DFT results

Fe2CoPd (#187) by LDA => density of states N(E) averaged over approximately E_F ± 0.2 eV 1.258 states/eV per atom, average band velocity magnitude at E_F 2.275 10⁵ m/s, spin polarization near the Fermi level -63.89 %, maximum local spin moment 2.632 μ_B
TiMoCSi (R3m) by AM05 => density of states N(E) averaged over approximately E_F ± 0.2 eV 0.776 states/eV per atom, average band velocity magnitude at E_F 3.411 10⁵ m/s
ordered LaW0.5Mo0.5N3 (#25), -1.2% uniaxial deformation along [010] by PBE => density of states N(E) averaged over approximately E_F ± 0.2 eV 0.085 states/eV per atom, strain energy 0.897 meV atom⁻¹, stress along the uniaxial loading direction (positive for tension) -1.768 GPa
ordered HgS0.5Se0.5 (#166), in the Pb2SSe lattice by PBE => density of states N(E) averaged over approximately E_F ± 0.2 eV 0.614 states/eV per atom, average band velocity magnitude at E_F 3.981 10⁵ m/s, elastic stiffness coefficient c11 26.79 GPa, elastic stiffness coefficient c12 13.75 GPa, elastic stiffness coefficient c13 3.82 GPa, elastic stiffness coefficient c33 36.77 GPa
Ba2CoWO6 (Fm-3m) by PBE => density of states N(E) averaged over approximately E_F ± 0.2 eV 0.474 states/eV per atom, spin polarization near the Fermi level -100 %, maximum local spin moment 2.685 μ_B [observed: ordered moment = 2 μB (cubic double perovskite, rock-salt ordered, powder, for Co, 2 K, neutron diffraction)]
Sr2TiMnO6 (P4/mmm) by PBE (remark: not the ground state; doubtful) => density of states N(E) averaged over approximately E_F ± 0.2 eV 0.087 states/eV per atom, spin polarization near the Fermi level 89.38 %
TaWAl6 (P4/mmm) by vdW-DF-cx => density of states N(E) averaged over approximately E_F ± 0.2 eV 0.602 states/eV per atom
Ga2NP (#164) by PBEsol => density of states N(E) averaged over approximately E_F ± 0.2 eV 0.318 states/eV per atom, average band velocity magnitude at E_F 9.370 10⁵ m/s
Ag5AuIn2 (#21), +1.6% uniaxial deformation along [010], cell otherwise fixed by LAK (remark: doubtful: the k-mesh, or the interpolation on it, may be too coarse) => density of states N(E) averaged over approximately E_F ± 0.2 eV 0.280 states/eV per atom
MnS (P63/mmc), -3.6% uniaxial strain along [0001] by WC (remark: doubtful) => density of states N(E) averaged over approximately E_F ± 0.2 eV 0.128 states/eV per atom
Ta2Se3 (#11) by r2SCAN => density of states N(E) averaged over approximately E_F ± 0.2 eV 0.397 states/eV per atom
RuRh (#5), at 12 GPa by PBEsol => density of states N(E) averaged over approximately E_F ± 0.2 eV 0.891 states/eV per atom